Calculated properties

* ordered SrSe1.5S1.5 [P1, #1]: r2SCAN+D3(BJ)-ATM (remark: doubtful) mean electronic dielectric constant ε∞ 5.905, directionally averaged long-wavelength refractive index 2.430
* MgCdZn2Se2S2 [C2], -1.5% biaxial strain in the (001) plane: r2SCAN volume per atom 23.0 A^3/atom
* ZnSiBi2 [I-42d, #122]: HSE06 E_form 0.18 eV/atom
* ZnCsRbO2 [I4mm, #107]: LDA hole effective mass (harmonic mean over directions) 1.658 m₀
* Ti3W5 [C2]: r2SCAN electron-phonon interaction constant lambda 0.496, average distance an electron travels between collisions at 300 K 4.678 nm
* B2 AuCs: r2SCAN volume per atom 39.2 A^3/atom; vs experiment: volume 38.60 Å³/atom (293 K, diffraction)
* LaNi4Zn [Cmmm]: r2SCAN (remark: without LO-TO splitting) highest Γ-point phonon frequency 276 1/cm
* MoV2TaO6 [R3, #146], under 5 GPa: r2SCAN (remark: doubtful; without LO-TO splitting) highest Γ-point phonon frequency 706 1/cm